DFT results

trigonal CsRb₂I₃ (space group No. 164) / DFT (LDA) / min. optical phonon freq. at Γ (imag. as negative): 46.25 cm^-1
cotunnite HfO₂ (space group No. 62), (001)-plane biaxial strain: -2.4% / GW (G₀W₀@r²SCAN) / theoretical band gap E_g: 4.8 eV [measured: unstrained HfO2 (phase not stated): band gap = 5.65 eV (indirect)]
orthorhombic BaMnSnSb (space group No. 63) / HISS / density of electronic states g(E) within roughly 0.4 eV on either side of the Fermi level: 0.252 states/eV per atom / spin polarization ratio near the Fermi energy: 3.84 % / maximum local spin moment: 4.641 Bohr magnetons
rhombohedral Pb₃ZnSe₃Te (space group No. 160), in the unit cell of Pb₃CdSe₃Te / DFT (r2SCAN) / min. optical phonon freq. at Γ (imag. as negative): -34.80 cm^-1
rhombohedral CaBi₂ZrO₆ (space group No. 148) / DFT (r2SCAN) / bulk elastic modulus: 83 GPa
orthorhombic ordered Cd₀.₂₅Hg₀.₇₅Te (space group No. 38), [001]–[100] shear strain: +5.4% / SG4 / min. optical phonon freq. at Γ (imag. as negative): 17.07 cm^-1
hexagonal ordered BaAgAs₀.₅Sb₀.₅ (space group No. 187) / hybrid DFT (HSE06) / volume: 30 Å^3/atom
trigonal MgBeZn₂Se₄ (space group No. 156) / DFT-PBEsol / Debye temperature (elastic): 279.4 K
orthorhombic VPd₅ (space group No. 65) / DFT (r2SCAN) / density of electronic states g(E) within roughly 0.2 eV on either side of the Fermi level: 0.976 states/eV per atom / spin polarization ratio near the Fermi energy: 49.24 % / maximum local spin moment: 1.647 Bohr magnetons
cubic Cs₂O (space group No. 225) / DFT (r2SCAN) / volume: 31 Å^3/atom [measured: Cs2O (R-3m): volume = 33.10 Å³/atom (diffraction)]
Sc2Al3 (space group P4/m) / DFT-PBEsol (remark: without LO-TO splitting) / highest phonon wavenumber at q = 0 (without LO–TO splitting): 305 cm^-1
monoclinic ordered BeTe₀.₂₅S₀.₇₅ (space group No. 6) / mBJ / hole effective mass (harmonic mean over directions): 0.403 m_0